Ti2PdAl3 (R-3m), keeping the Zr2PdAl3 lattice by r²SCAN+D3(BJ) => net magnetization 0.4 Bohr magnetons per atom
Nb4C2SeSTe2 (Cm), +1.5% biaxial strain in the (100) plane by r2SCAN => mean density of states in a window of roughly ±0.2 eV centred on EF 0.180 states/eV per atom
Sc3RhNi2 (P4/mmm) by vdW-DF3-opt2 => theoretical band-gap energy 0.0 eV
LaHCl2 (R3m) by r²SCAN+D3(BJ) => lattice parameter a 4.037 Å, unit cell dimension c 19.32 Å, density ρ 3.851 g/cm3, mean distance to the closest neighbouring atom 2.630 Å, average distance from H to its 3 nearest neighbors 2.331 Å
RbK4CuO2S (P4/mmm) by MACE-MPA-0 (machine-learned potential) => lowest zone-centre optic mode frequency (negative when imaginary) 35.77 1/cm
V3Ag2 (Fmmm) by r2SCAN => mean density of states in a window of roughly ±0.4 eV centred on EF 0.774 states/eV per atom
Cu4As (I4/m), -1.2% uniaxial strain along [110] by PBEsol => mean density of states in a window of roughly ±0.2 eV centred on EF 0.295 states/eV per atom, strain-induced change in total energy 0.533 meV/atom, uniaxial tensile stress (negative in compression) -1.177 GPa
MnIr7 (Fm-3m) by PBEsol (remark: not the ground state) => average volume per atom 14 Å^3/atom
Y2SiS (R-3m) by LDA => mean density of states in a window of roughly ±0.2 eV centred on EF 0.300 states/eV per atom, avg. Fermi velocity vF 4.223 10⁵ m/s
Pb3Sn2S2Se3 (R3m), under biaxial strain of -0.5% in the (11-20) plane by HISS+SOC => average volume per atom 27 Å^3/atom
cesium hexafluorobromate (R-3m), under biaxial strain of +0.75% in the (11-20) plane by SG4 => strain-induced change in total energy -0.240 meV/atom, mean in-plane stress (negative in compression) 0.094 GPa
Pd4Al7In (P-43m) by LDA => mean density of states in a window of roughly ±0.4 eV centred on EF 0.394 states/eV per atom, excess enthalpy over a mechanical mixture of Fm-3m PdAl2 and Fm-3m PdIn2 17.92 meV/atom
Ti2Ge3C5 (P3m1), keeping the Ti2Si3C5 lattice by DD-r²SCANH => theoretical lowest direct bandgap 2.219 eV
Pb3CdTe4 (P4/mmm) by r²SCAN+rVV10 (remark: doubtful: it includes the strain energy of another functional's geometry) => E_form -0.5 eV per atom
RuCu3Al2 (Cmmm), keeping the NiCu3Al2 lattice by SevenNet-0 (machine-learned potential) (remark: without LO-TO splitting) => highest-frequency Γ mode without LO–TO splitting 349 1/cm
Ta4C2Se2TeS (Cm) by r²SCAN+D3(BJ) => mean density of states in a window of roughly ±0.4 eV centred on EF 0.204 states/eV per atom, maximum zone-centre vibrational frequency of the computational cell 629.8 1/cm, excess enthalpy over a mechanical mixture of P3m1 Ta2CSeTe and P3m1 Ta2CSeS 0.853 meV/atom
W2Ni6Mg3Zn (I4mm) by r2SCAN => average volume per atom 13 Å^3/atom
Ga7As6Sb (I-4m2) by r2SCAN (remark: without LO-TO splitting) => highest-frequency Γ mode without LO–TO splitting 278 1/cm
ZnBi2F8 (C2/m) by PBEsol => polycrystalline shear wave velocity 1.962 km/s, θD from elastic constants 269.5 K
Zn3WN4 (I-42m) by r2SCAN (remark: doubtful: two programs disagree under PBEsol) => κL along the c axis at 300 K 42.70 W m⁻¹ K⁻¹
Ga2Sb (P63/mmc) by rev-vdW-DF2 => E_form 0.1 eV per atom
tin monoxide (Fm-3m) by vdW-DF-cx => average volume per atom 16 Å^3/atom [measured: SnO (P4/nmm): volume = 17.48 Å³/atom (diffraction)]
HfZrSeTe3 (Cm) by LAK => mean density of states in a window of roughly ±0.4 eV centred on EF 0.163 states/eV per atom
dolomite CaMgC2O6, uniaxial strain ε = +1.5% along [0001] by r2SCAN (remark: without LO-TO splitting) => highest-frequency Γ mode without LO–TO splitting 1452 1/cm [measured: unstrained CaMgC2O6 (R-3): highest zone-centre phonon = 1441 cm⁻¹ (295 K, Raman)]
Ag3VTe4 (P-43m) by TM => average volume per atom 31 Å^3/atom
Sm2ZnAl (P4/mmm) by PBEsol => mean density of states in a window of roughly ±0.2 eV centred on EF 4.026 states/eV per atom, avg. Fermi velocity vF 0.716 10⁵ m/s, spin polarization near the Fermi level 85.12 %, Voigt–Reuss–Hill shear modulus 26.57 GPa, E_VRH 66.44 GPa, second-order elastic constant C11 59.56 GPa
Ti2Ru3In (P4/mmm) by r2SCAN => E_form -0.6 eV per atom
Ca3N2 (P-3m1) by r2SCAN => lattice parameter a 3.881 Å, unit cell dimension c 6.565 Å, density ρ 2.875 g/cm3, mean distance to the closest neighbouring atom 2.417 Å [measured: Ca3N2 (γ): density = 2.63 g/cm³ (X-ray)]
RbK2H2F (I4/mmm) by HSE06 => theoretical band-gap energy 4.9 eV
KNaTa2O6 (Fm-3m) by B1WC => theoretical lowest direct bandgap 3.480 eV
RaSnCl6 (R-3) by PBEsol => second-order elastic constant C33 68.14 GPa, second-order elastic constant C44 14.33 GPa, maximum zone-centre vibrational frequency of the computational cell 300.2 1/cm, polycrystalline Poisson's ratio ν (Hill average) 0.279, longitudinal wave speed cL in a polycrystal 2.905 km/s, polycrystalline shear wave velocity 1.609 km/s
Ba2ScZrO6 (Fm-3m) by HSE06 => theoretical band-gap energy 0.0 eV